Computed values

SrAl2O4 (P21) | r2SCAN0 (remark: without LO-TO splitting) | highest zone-center phonon: 922 cm⁻¹
Ba3Ge2Sb4 (P21/c) | r2SCAN+rVV10 (remark: without LO-TO splitting) | highest zone-center phonon: 239 cm⁻¹
BaO2 (barium peroxide) (Pa-3) | r²SCAN (remark: without LO-TO splitting) | highest zone-center phonon: 873 cm⁻¹; vs experiment: BaO2 (I4/mmm): highest zone-centre phonon = 843 cm⁻¹ (powder, Raman)
wurtzite-derived Mg2N3Sb | r²SCAN (remark: without LO-TO splitting) | highest zone-center phonon: 741 cm⁻¹